* Na2Bi2S3Te [Cm]: GW (G0W0@PBE) theoretical bandgap energy 1.71 eV
* L10 PtFe: DFT-PBE V/N 14.0 Å³/atom [measured: volume 13.80 Å³/atom (diffraction)]
* tetragonal ZrCrN2 [P4/mmm]: DFT-PBE density of states N(E) averaged over approximately E_F ± 0.4 eV 0.365 states/eV per atom, spin polarisation near the Fermi level 24.32 %, maximum spin magnetic moment on a single atom 2.792 Bohr magnetons
* diamond cubic Si [Fd-3m]: SevenNet-0 (machine-learned potential) Hill shear modulus 51.12 GPa, E_Hill 130.7 GPa, C11 154.7 GPa, C12 69.78 GPa, C44 57.89 GPa [measured: shear modulus 68.9 GPa, Young's modulus 170 GPa (single crystal, bulk value), C11 166 GPa (diamond, ultrasonic wave propagation), C12 65 GPa (cubic, single crystal), C44 79.2 GPa (diamond, single crystal)]
* monoclinic Sn2Si3Ge3 [P21], 2 + 2 superlattice: DFT-PBE density 4.446 g/cm3, average nearest-neighbor distance 2.463 Å, unit-cell parameter a 6.820 Å, lattice parameter b 7.158 Å, unit cell dimension c 8.256 Å, interaxial angle β in the conventional cell 90.01 deg
* trigonal Cs4PdPtC4 [P-3m1], 1 + 1 superlattice: rSCAN (remark: doubtful: it includes the strain energy of another functional's geometry) ΔH_f -0.12 eV/atom
* wurtzite AlP [P63mc]: DFT-PBEsol unit-cell parameter a 3.865 Å, unit cell dimension c 6.346 Å, density 2.344 g/cm3, average nearest-neighbor distance 2.369 Å, mean P–neighbor distance (4 nearest neighbors) 2.371 Å [measured: AlP (cubic, F-43m): density 2.4 g/cm³ (300 K)]
* WTe2, sheet: LDA (VWN) theoretical minimum direct energy gap 1.091 eV